TlVF6 (space group R-3m) by HSE06 under pressure (with r2SCAN's cells and pressures) -> dE_g/d ln V of the lowest direct gap (HSE06) 7.27 eV
BaTa2Se3S (space group Cmm2) by r2SCAN+rVV10 -> formation enthalpy -1.39 eV/atom
Au2GaSn (space group P-6m2) by r2SCAN -> G 17 GPa, Young's modulus 48 GPa
K5CuO2S (space group P4/mmm) by r2SCAN+rVV10 -> formation enthalpy -1.23 eV/atom
SnCl2 (space group P2_1/c) by r2SCAN -> formation enthalpy -1.14 eV/atom; vs experiment: SnCl2 (Pnma): formation enthalpy -339.3 kJ/mol, or -1.1723 eV/atom (298 K)
K2Cr(BO3)2 (space group R-3m) by r2SCAN+rVV10 -> volume per atom 11.3 Å³ per atom
Pr2MoC2 (space group P4_2/mnm) by r2SCAN -> volume per atom 18.0 Å³ per atom; vs experiment: volume 17.44 Å³/atom (diffraction)
K3Ca(PO4)2 (space group C2/m) by r2SCAN -> volume per atom 14.8 Å³ per atom
Sr2CuF6 (space group Cmce) by r2SCAN+rVV10 (remark: the magnetic order is undecided) -> net spin moment 0.11 Bohr magnetons per atom
ZrV2S4 (space group C2/m) by r2SCAN+D4 -> formation enthalpy -1.50 eV/atom
ZrSe2 (space group P-3m1) by HSE06+D3 -> computed E_gap 0.55 eV; vs experiment: band gap 1.18 eV
Li4Mo5F19 (space group C2/m) by r2SCAN+U -> volumetric mass density 4.21 g/cm³, E_hull (compound itself excluded from the hull) 39 meV/atom
BaGeO3 (space group Cmcm) by HSE06 -> computed E_gap 4.96 eV
KHf2O3F3 (space group P-6) by r2SCAN -> volumetric mass density 8.17 g/cm³, E_hull (compound itself excluded from the hull) 282 meV/atom, E_coh 6.24 eV/atom
Nowotny–Juza LiZnP by r2SCANh -> computed min. direct gap 2.71 eV, volumetric mass density 3.69 g/cm³
KNbS2 (space group P63/mmc) by G0W0@r2SCAN, before the exciton -> computed fundamental gap from G0W0 without electron–hole interaction 1.36 eV